Computed values

δ-AuSn [P63/mmc], +2.4% biaxial strain in the (0001) plane, other dimensions held
functional: PET-OMat-S (machine-learned potential)
remark: without LO-TO splitting
highest phonon wavenumber at q = 0 (without LO–TO splitting): 148 cm^-1

W₂Ru₂CN [Imm2, #44]
functional: DFT (r2SCAN)
atomic volume: 12.0 Å3/atom

Au₂ZrAl [P4/mmm, #123]
functional: DFT (r2SCAN)
remark: doubtful
density of states N(E) averaged over approximately E_F ± 0.2 eV: 0.610 states/eV per atom
Fermi velocity averaged over the Fermi surface: 5.939 10⁵ m/s

Hg₂Sn₂BiAs₃ [C2, #5]
functional: DFT (PBEsol)
ΔE_f: 0.05 eV/atom

ZnIn₂Se₄ [P4̄2m, #111], -1% biaxial strain in the (001) plane
functional: DFT (PBEsol)
remark: without LO-TO splitting
highest phonon wavenumber at q = 0 (without LO–TO splitting): 215 cm^-1

PbPo [F4̄3m, #216]
functional: OFR2
ΔE_f: -0.06 eV/atom

LaCd₂ [Fd3̄m, #227]
functional: r2SCAN+SOC
atomic volume: 26.0 Å3/atom

Ag₃Ga [Pm3̄m, #221], +1.6% biaxial strain in the (111) plane
functional: PET-OMat-S (machine-learned potential)
lowest q = 0 optical phonon frequency ν_opt (minus sign if imaginary): 67.29 cm^-1

Rh₂ZnIn [P4/mmm, #123]
functional: DFT (r2SCAN)
lattice parameter a: 3.105 Å
c-axis lattice parameter: 6.155 Å
ρ: 10.80 g/cc
average nearest-neighbor distance: 2.654 Å
shortest In–neighbor distance in the first coordination shell: 2.739 Å
distance from In to its farthest first-shell neighbor: 3.105 Å

montroydite (HgO) [Pnma, #62]
functional: rVV10
remark: without LO-TO splitting
highest phonon wavenumber at q = 0 (without LO–TO splitting): 534 cm^-1

CaMgZn2Al [I-4m2], -0.75% biaxial strain in the (001) plane
functional: hybrid DFT (HSE06)
density of states N(E) averaged over approximately E_F ± 0.2 eV: 0.412 states/eV per atom
ΔE vs. the undeformed cell: 0.625 meV per atom
mean in-plane stress (negative in compression): -0.525 GPa

ordered Bi₂S₀.₅Se₀.₅Te₂ [Pm, #6]
functional: DFT (LDA)
ΔE_f: -0.23 eV/atom

AgK2Rb2F5 [C2/m]
functional: PET-MAD-S 1.6+D3(BJ) (machine-learned potential)
remark: doubtful: the cell is unstable against strain in DFT
bulk modulus B: 39 GPa

Ni₂AgSb [Fm3̄m, #225]
functional: hybrid DFT (HSE06)
atomic volume: 14.4 Å3/atom

CsCd4P2As [P4/mmm]
functional: SevenNet-0+D3(BJ) (machine-learned potential)
bulk modulus B: 29 GPa

In₂Al₅As₅P₂ [R3m, #160]
functional: DFT (PBEsol)
remark: doubtful
orientationally averaged electronic relative permittivity ε_r,∞: 10.17
directionally averaged lattice thermal conductivity κ_L at room temperature: 19.21 W/(m K)
lattice thermal conductivity perpendicular to the c axis at room temperature: 23.25 W/(m K)
c-axis component of the lattice thermal conductivity tensor at room temperature: 11.14 W/(m K)
average lattice thermal conductivity of the isotopically pure crystal at room temperature: 19.23 W/(m K)
static refractive index n(0) averaged over directions: 3.189

HfFe₄Au [F4̄3m, #216]
functional: DFT (PBEsol)
total magnetic moment per atom: 1.24 μB/atom

HfNbNiSi₃ [Amm2, #38]
functional: PBEsol+DMFT
calculated band gap: 0.00 eV

Sr2Mg3AsP7 [Cm]
functional: DFT (r2SCAN)
orientationally averaged electronic relative permittivity ε_r,∞: 9.490
static refractive index n(0) averaged over directions: 3.081

γ′-Ni₃Al, +2.4% biaxial strain in the (110) plane
functional: DFT (PBEsol)
calculated band gap: 0.00 eV
experiment: unstrained Ni3Al (Cu3Au type, Pm-3m): band gap 0 eV (a metal, no gap)

LaYInGa [P4mm, #99]
functional: DFT (r2SCAN)
lattice parameter a: 3.741 Å
c-axis lattice parameter: 7.622 Å
ρ: 6.418 g/cc
average nearest-neighbor distance: 3.184 Å

In₅AlAs₃Bi₃ [P3m1, #156]
functional: N12
lowest q = 0 optical phonon frequency ν_opt (minus sign if imaginary): 22.85 cm^-1

Ba2In2O5 [Ima2]
functional: MS-B86bl
calculated minimum direct band gap: 1.117 eV
experiment: optical gap 2.94 eV (at an unstated temperature, by diffuse reflectance spectroscopy, on a polycrystal)

SrInClBr2 [P21/m], -1.2% biaxial strain in the (001) plane
functional: DFT (PBEsol)
remark: without LO-TO splitting
highest phonon wavenumber at q = 0 (without LO–TO splitting): 189 cm^-1